Calculated properties

gamma-CuI (F-43m, #216) by vdW-DF2 -> B_0 30 GPa [experiment: bulk modulus 36.6 GPa (powder, high-pressure neutron diffraction)]